Simulation summary

## Fr4AuBr3 (space group Cmmm)
DFT (PBEsol) results
calculated largest energy gap near the Fermi level: 3.057 eV
calculated energy separation between the highest filled and lowest empty states: 3.057 eV

## In5GaP5As (space group Pmm2), neutral In vacancy (site 3 of 5), 24-atom cell
HSE06 hybrid DFT results
calculated largest energy gap near the Fermi level: 0.937 eV
calculated energy separation between the highest filled and lowest empty states: 0.000 eV

## B3 beryllium selenide, germanium replacing selenium, 1-in-27 replacement
HSE06 hybrid DFT results
calculated largest energy gap near the Fermi level: 1.552 eV
calculated energy separation between the highest filled and lowest empty states: 0.000 eV
total magnetic moment per cell: 2 μ_B
highest spin magnetic moment among all atomic sites: 0.465 μ_B
measured: undoped BeSe (adamantine, F-43m): band gap = 4.3 eV (300 K)

## zincblende indium arsenide, sodium replacing indium, 1-in-16 replacement
HSE06 hybrid DFT results
calculated largest energy gap near the Fermi level: 0.375 eV
calculated energy separation between the highest filled and lowest empty states: 0.000 eV
measured: undoped InAs (F-43m): band gap = 0.36 eV

## Cs3AuO (space group P63/mmc), N substituting for O, 1 in 6
r2SCAN50 results
calculated largest energy gap near the Fermi level: 3.482 eV
calculated energy separation between the highest filled and lowest empty states: 3.482 eV
total magnetic moment per cell: 1 μ_B
highest spin magnetic moment among all atomic sites: 0.673 μ_B

## Al2 As2 In1 Sb1 (space group No. 119)
r2SCANh results
calculated largest energy gap near the Fermi level: 1.610 eV
calculated energy separation between the highest filled and lowest empty states: 1.610 eV

## In4 S3 Te1 (space group No. 6)
r2SCAN meta-GGA results
remark: doubtful: the k-points may have missed a band edge, or a crossing of bands
calculated largest energy gap near the Fermi level: 1.495 eV
calculated energy separation between the highest filled and lowest empty states: 1.495 eV

## bismuth oxyselenide (space group No. 139), cadmium replacing bismuth, 1-in-10 replacement
PBEsol+D3 results
remark: doubtful: a missing or small moment may come from starting with too little spin, or none
calculated largest energy gap near the Fermi level: 0.805 eV

## kesterite copper zinc germanium sulfide
DFT (PBEsol) results
calculated largest energy gap near the Fermi level: 0.654 eV
calculated energy separation between the highest filled and lowest empty states: 0.654 eV
measured: band gap = 2.25 eV (single crystal, spectroscopic ellipsometry at room temperature)

## Li3ScB2O6 (space group P21/c), Zn substituting for B, 1 in 8
DD-RSH-CAM results
remark: doubtful
calculated largest energy gap near the Fermi level: 4.532 eV

## Cd1 Mg2 O5 Zn2 (space group No. 44), mercury replacing zinc (site 1 of 2), 1-in-10 replacement
DD-r2SCANH results
calculated largest energy gap near the Fermi level: 3.363 eV
calculated energy separation between the highest filled and lowest empty states: 3.363 eV

## Hg2 S4 Se1 Zn3 (space group No. 8)
DFT-LDA results
calculated largest energy gap near the Fermi level: 0.428 eV
calculated energy separation between the highest filled and lowest empty states: 0.428 eV

## wurtzite-derived beryllium silicon nitride, nickel replacing silicon, 1-in-8 replacement
HSEsol results
calculated largest energy gap near the Fermi level: 3.296 eV
calculated energy separation between the highest filled and lowest empty states: 1.062 eV
total magnetic moment per cell: 2 μ_B
highest spin magnetic moment among all atomic sites: 1.376 μ_B

## Ba1 Co1 O2 (space group No. 152), neutral hydrogen interstitial, 36-atom supercell
r2SCAN meta-GGA results
calculated largest energy gap near the Fermi level: 0.265 eV

## Bi3AsS3 (space group P21/m), neutral Bi-on-S antisite (site 2 of 3), 28-atom cell
HSE06 hybrid DFT results
calculated largest energy gap near the Fermi level: 0.463 eV
calculated energy separation between the highest filled and lowest empty states: 0.000 eV

## As3 Ga7 P3 Sb1 (space group No. 8), neutral antisite phosphorus on the arsenic sublattice (site 2 of 3), 42-atom supercell
HSE06 hybrid DFT results
calculated largest energy gap near the Fermi level: 0.573 eV
calculated energy separation between the highest filled and lowest empty states: 0.573 eV

## Bi2Si3O9 (space group P63/m)
TASK results
calculated largest energy gap near the Fermi level: 5.434 eV
calculated energy separation between the highest filled and lowest empty states: 5.434 eV

## Cs4 Cu1 O2 Rb1 Se1 (space group No. 123), fluorine replacing oxygen, 1-in-8 replacement
HSE06 hybrid DFT results
remark: doubtful: the k-mesh, or the interpolation on it, may be too coarse
calculated largest energy gap near the Fermi level: 1.553 eV
total magnetic moment per cell: 1 μ_B

## InGa5P6 (space group P-4m2), neutral In-on-Ga antisite (site 3 of 3), 24-atom cell
HSE06 hybrid DFT results
calculated largest energy gap near the Fermi level: 2.130 eV
calculated energy separation between the highest filled and lowest empty states: 2.130 eV

## α-copper(II) orthovanadate, niobium replacing vanadium, 1-in-4 replacement
PBEsol0 results
calculated largest energy gap near the Fermi level: 3.502 eV
calculated energy separation between the highest filled and lowest empty states: 3.502 eV
total magnetic moment per cell: 6 μ_B
highest spin magnetic moment among all atomic sites: 0.771 μ_B
measured: undoped Cu3V2O8 (P-1): band gap = 2.18 eV (powder, diffuse reflectance)

## Al1 B2 P3 (space group No. 25)
r2SCAN-L results
calculated largest energy gap near the Fermi level: 0.743 eV
calculated energy separation between the highest filled and lowest empty states: 0.743 eV

## I5 K2 Mn1 (space group No. 107), neutral manganese vacancy, 32-atom supercell
HSE06 hybrid DFT results
calculated largest energy gap near the Fermi level: 1.551 eV
total magnetic moment per cell: 13 μ_B
highest spin magnetic moment among all atomic sites: 4.420 μ_B

## Mg1 O2 Zn1 (space group No. 10), neutral oxygen vacancy (next to 1 Mg and 5 Zn), 32-atom supercell
HSE06 hybrid DFT results
calculated largest energy gap near the Fermi level: 2.505 eV
calculated energy separation between the highest filled and lowest empty states: 2.505 eV
measured: Mg0.5Zn0.5O (alloy): band gap = 4.5 eV (film)

## Al2 Ga1 In1 N4 (space group No. 121), tin replacing aluminum, 1-in-8 replacement
HSE06 hybrid DFT results
calculated largest energy gap near the Fermi level: 2.576 eV
calculated energy separation between the highest filled and lowest empty states: 0.000 eV